Computed values

W2Y2O7 in C2/m, #12 | r2SCAN+U+rVV10 | ΔEf -2.96 eV/atom
Al8Fe4Dy in I4/mmm, #139 | r²SCAN | mass per unit volume 5.29 g/cm3 | energy relative to competing phases -28 meV per atom | total density of states (TDOS) at EF 0.47 per eV per atom
Ag3LiO2 in Ibam, #72 | derived from r2SCAN and from the RPA on the volume (on r2SCAN's orbitals) | RPA contraction -0.5 %
GaMg2AgTe4 in I-42m, #121 | derived from r2SCAN and from AFQMC on cohesion (with the RPA's size correction) | AFQMC cohesive energy density 0.0929 eV/Å³
In2MgC2 in P-3m1, #164 | AFQMC on the volume (with the RPA's size correction) | AFQMC bulk modulus 99.5 GPa | V_AFQMC 15.17 Å³ per atom | volume correction ΔV/V from AFQMC -0.6 %
RuSi2 in Cmce | HSE06 | calculated VBM–CBM gap 1.12 eV
CaCr4C4 in I4/m | r²SCAN | average volume per atom 10.8 Å³ per atom
AlInCdTe4 in I-4, #82 | r²SCAN | net spin moment 0.00 μB per atom
Sn4S5 in C2/m, (20-1) surface | r²SCAN | E_surf 0.10 J m-2
BiBaKO4 in I4mm, #107 | AFQMC on the volume (with the RPA's size correction and r2SCAN's curve) | AFQMC bulk modulus 75.4 GPa | V_AFQMC 17.03 Å³ per atom
NaSr2AlP3 in C2/m, (001) surface | r²SCAN | E_surf 0.75 J m-2
PZT 75/25 (Pb4Zr3TiO12) in Pm, #6, (100)-oriented surface | r²SCAN | E_surf 0.94 J m-2
(001)-oriented SnBe2GeP4 surface in I-4, #82 | r²SCAN (remark: may be polar) | E_surf 1.15 J m-2
θ-aluminum(III) oxide | r²SCAN | shear modulus μ 113 GPa | Young's modulus E 287 GPa [measured: Al2O3 (phase not stated): shear modulus 152 GPa (ceramic, 298 K, 99.5% pure), Young's modulus 386 GPa]
β-CoCsO2 | the RPA on the spins' coupling (on r2SCAN+U's orbitals) | E_AFM − EFM (RPA) -175 meV per magnetic atom | J_RPA for the M–X–M superexchange path -87.4 meV
Cu3Sr2O5 in Cmmm, #65 | r²SCAN | mass per unit volume 5.62 g/cm3 | energy relative to competing phases 8 meV per atom | cohesive energy (E_coh) 4.63 eV/atom
Ir12Y2Si7 in P-3, #147 | r²SCAN | ΔEf -0.91 eV/atom
hexagonal dinickel silicide | r²SCAN | average volume per atom 10.7 Å³ per atom [measured: volume 10.51 Å³/atom (diffraction)]
Er2OS2 in P21/c | a photovoltaic cell's simulation (drift-diffusion, with HSE06's gap and AMSET on r2SCAN's bands) | power conversion efficiency under 450 nm laser illumination 0.00 %
Au2Rb3Br in P4/mmm, #123 | r²SCAN | bulk modulus K 16 GPa
BeNaP in P63/mmc, #194 | r²SCAN | net spin moment 0.00 μB per atom
(10-13)-oriented Al3Mn4V2 surface in P-3m1, #164 | r²SCAN | electron work function 4.58 eV
KMnPO4 in P-1 | r2SCAN+U | net spin moment 0.00 μB per atom
Cu12Ni5Sr2 in R-3m, #166 | PBEsol+DMFT at 600 K with a fixed double counting, paramagnetic | PM-state E_gap (DMFT) 0.0 eV | correlation-induced mass enhancement calculated with DMFT 1.38 | coefficient of the T-linear electronic heat capacity per formula unit in DMFT 29.2 mJ/(mol K²) | largest DMFT instantaneous local moment m_inst along the spin quantisation axis 0.97 Bohr magnetons | largest long-lived local moment along one axis in paramagnetic DMFT 0.18 Bohr magnetons